| Crystal | Space group | Case | Theory | Remark | Result | observed |
|---|---|---|---|---|---|---|
| 2H-PbI2 | P-3m1 | -1.2% biaxial strain in the (0001) plane | HSE06@PBE | - | theoretical Eg (direct) 2.802 eV | unstrained PbI2 (hexagonal, P-3m1): band gap 2.3 eV (300 K, direct) |
| GST | Cm | - | r²SCAN | - | volume per atom 31.8 Å³ per atom | - |
| CuAlTi2O6 | R3 | - | PBE+rVV10L | doubtful: it includes the strain energy of another functional's geometry | enthalpy of formation -2.63 eV/atom | - |
| ordered Ga₀.₈₇₅Al₀.₁₂₅As | Cm | (100) in-plane biaxial strain of -2% | GGA-PBE | - | CBM effective mass 0.03 m0 | - |
| SnPtS4 | P2/m | - | PBE+D3(BJ) | - | hole conductivity effective mass (directional harmonic mean) 0.499 m0 | - |
| ordered Sc₀.₆In₀.₄N | Immm | at 20 GPa | DFT-LDA | - | theoretical Eg (direct) 0.951 eV | - |
| α-tin monoselenide | Pnma | ε_[100] = +0.5%, uniaxial | rev-vdW-DF2 | - | a 11.74 Å; b lattice parameter 4.208 Å; c 4.426 Å; calculated density 6.006 g/cm3; mean nearest-neighbour distance 2.780 Å; shortest Se nearest-neighbour distance 2.780 Å | SnSe (Pnma): a = 11.497, b = 4.151, c = 4.452 Å (powder XRD, on the paper's own axes); unstrained SnSe (Pnma): density 6.179 g/cm³ |
| ScAlP₂ | P3m1 | - | r²SCAN | - | hole conductivity effective mass (directional harmonic mean) 2.129 m0 | - |
| Ni₄TiSiO₈ | F-43m | - | GGA-PBEsol | - | a 8.147 Å; calculated density 5.389 g/cm3; mean nearest-neighbour distance 1.823 Å; shortest O nearest-neighbour distance 1.673 Å; maximum distance from O to its first-shell neighbors 2.000 Å | - |
| ScBa₂BiO₆ | P4/mmm | - | MACE-MPA-0 (machine-learned potential) | - | C44 57.82 GPa | - |
| Cd₂AsI | R3m | - | PBE+D3 | doubtful: it includes the strain energy of another functional's geometry | enthalpy of formation -0.31 eV/atom | - |
| Ge2SSe | - | sheet, +1% biaxial strain in its plane | DFT-LDA | - | lowest q = 0 optical phonon frequency ν_opt (minus sign if imaginary) 74.44 cm^-1 | - |
| stage-2 lithiated graphite (LiC₁₂) | - | ε_[1-100] = -1.2%, uniaxial | vdW-DF-C09 | doubtful: it includes the strain energy of another functional's geometry | E(ε) − E(0) 11.96 meV per atom | - |
| FePt₂Ni₉ | P4/mmm | (110) in-plane biaxial strain of +3% | GGA-PBEsol | - | net magnetization 0.76 μB/atom | - |
| potassium tetraselenoantimonate | R3c | - | PBEsol+D3(BJ) | doubtful: it includes the strain energy of another functional's geometry | enthalpy of formation -0.80 eV/atom | - |
| ordered InSe₀.₇₅S₀.₂₅ | P3m1 | - | PBE+D2 | - | hole conductivity effective mass (directional harmonic mean) 0.140 m0 | - |